DFT results

* orthorhombic TaW₂CN₂ (010) surface (Amm2), 8.8 Å slab: PBE surface energy σ 2.43 J/m2
* orthorhombic TiTaGe₂Si₂ (F222): PBE mean density of states in a window of roughly ±0.4 eV centred on E_F 0.305 states/eV per atom
* tetragonal ordered PbS₀.₅Se₀.₅ (100) surface (P4/nmm), 4.3 Å slab: LDA computed direct band gap 1.734 eV [measured: bulk PbS0.5Se0.5 (alloy, Fm-3m): band gap = 0.33 eV (300 K)]
* LaZn2 (Imma), (110) surface, 7.9 Å film: PBEsol mean density of states in a window of roughly ±0.2 eV centred on E_F 0.767 states/eV per atom